| Crystal | Space group | expt. | Method | Remark | Formation energy [eV per atom] |
|---|---|---|---|---|---|
| RuNiSi | F-43m | - | PBE | - | 0.07 |
| orthorhombic GaAlNP | Pmc2_1 | - | SevenNet-l3i5 (machine-learned potential) | - | -0.54 |
| HfMoN2 | P-6m2 | - | PBE | - | -0.92 |
| tetragonal Sr2NbZrO6 | P4/mmm | - | r2SCAN | - | -3.30 |
| CsRbPb2F6 | P4/mmm | - | PBEsol | - | -2.46 |
| hexagonal TaWSe4 | P-6m2 | - | LDA | - | -0.72 |
| hexagonal Ho6Hf3Fe4P | P6_3/mmc | - | PBE | - | -0.12 |
| orthorhombic Cd5S4Se | Imm2 | - | PBEsol | - | -0.60 |
| Hf3Si3N8 | Imm2 | - | PET-MAD-S 1.6 (machine-learned potential) | - | -1.28 |
| TaSiAs | P4/nmm | - | PBE | - | -0.51 |
| trigonal Cd6S3Se2Te | P31m | - | PBE | - | -0.58 |
| orthorhombic Zn5SSe3Te | Imm2 | - | LDA | doubtful: it includes the strain energy of another functional's geometry | -0.60 |
| orthorhombic Sr2OF2 | Cmmm | - | r2SCAN | - | -3.48 |
| C14 ZrMn2 | P63/mmc | formation enthalpy -0.2301 eV/atom (high-temperature drop calorimetry) | PBE | doubtful: it includes the strain energy of another functional's geometry | -0.21 |
| trigonal SnZn2SeTe2 | P-3m1 | - | TPSS | doubtful: it includes the strain energy of another functional's geometry | -0.27 |
| monoclinic VMo3S6Se2 | Pm | - | LDA | doubtful: it includes the strain energy of another functional's geometry | -1.04 |